Simulation summary

Crystal & Space group & System & Method & Remark & Result & measured \\
\hline
BaCaTi2O6 & P4/mmm & +0.5% uniaxial strain along [110] & DFT (PBEsol) & - & calculated band gap 1.80 eV & - \\
In2TeS & Fmmm & at 2 GPa & PET-MAD-S 1.6 (machine-learned potential) & - & volume 27.5 Å³/atom & - \\
ZrVMoSi6 & P2 & +0.8% biaxial strain in the (001) plane & DFT (PBEsol) & - & calculated band gap 0.00 eV & - \\
tetragonal HfZr$_{2}$GeO$_{8}$ & No. 115 & 5 GPa & DFT (PBE) & - & volume 10.9 Å³/atom & - \\
WMoTe4 & - & sheet, -1.6% biaxial strain in its plane & DFT-LDA & - & electron affinity 3.81 eV & - \\
trigonal Ge$_{2}$Al$_{2}$S$_{5}$ & No. 164 & - & rev-vdW-DF2 & - & density 3.480 g/cm³; mean distance to the nearest neighbour 2.519 Å; lattice constant a 3.625 Å; lattice constant c 15.07 Å; mean distance from the S site to its first shell of neighbours 2.581 Å & - \\
monoclinic GaAlO$_{3}$ & No. 8 & under biaxial strain of -0.75% in the (001) plane & DFT (PBEsol) & - & energy relative to the unstrained cell 1.370 meV/atom; mean in-plane stress, positive in tension -2.591 GPa & - \\
hexagonal KSrCO$_{3}$F & No. 187 & uniaxial strain ε = +4.5% along [0001] & r2SCAN meta-GGA & - & lowest optical phonon at the zone centre (negative if imaginary) 73.81 cm⁻¹; mean electronic relative permittivity 2.218; long-wavelength refractive index (mean over directions) 1.489; birefringence (extraordinary less ordinary index) -0.110 & unstrained KSrCO3F (P-6m2): size of the birefringence = 0.1049 (at 1064 nm, refractive indices measured at five wavelengths) \\
tetragonal RuIrO$_{4}$ & No. 113 & under biaxial strain of +3% in the (110) plane & r2SCAN meta-GGA & doubtful & energy relative to the unstrained cell 38.71 meV/atom & - \\
trigonal Hf$_{3}$ZrS$_{3}$Se$_{5}$ & No. 156 & under biaxial strain of +1.2% in the (0001) plane & PBE+D3(BJ) & - & electron effective mass 0.48 m_e & - \\
A-type Lu$_{2}$O$_{3}$ & - & under biaxial strain of +1.5% in the (0001) plane & DFT (PBEsol) & - & volume 12.7 Å³/atom & unstrained Lu2O3 (I213): volume = 13.94 Å³/atom (diffraction) \\
trigonal Cu$_{2}$CdSiO$_{4}$ & No. 164 & - & PBE+D3(BJ) & - & volume 11.7 Å³/atom & - \\
Sc$_{2}$SeTe$_{2}$ & - & 2D slab, +2% in-plane uniaxial strain perpendicular to the shortest lattice vector & optB88-vdW & doubtful & electron affinity 4.42 eV & - \\
hexagonal PbSrSn$_{2}$O$_{6}$ & No. 187 & - & r2SCAN meta-GGA & - & volume 15.2 Å³/atom & - \\
orthorhombic GeHf$_{2}$O$_{6}$ & No. 21 & - & DFT (PBE) & - & formation energy -2.75 eV/atom & - \\
orthorhombic SiGe & No. 40 & shear strain of +1.5% between the [001] and [010] directions & DFT (PBE) & without LO-TO splitting & highest zone-center phonon 459 cm-1 & Si0.5Ge0.5 (diamond-type random alloy, Fd-3m): highest zone-centre phonon = 490 cm⁻¹ (film, 300 K, Raman scattering) \\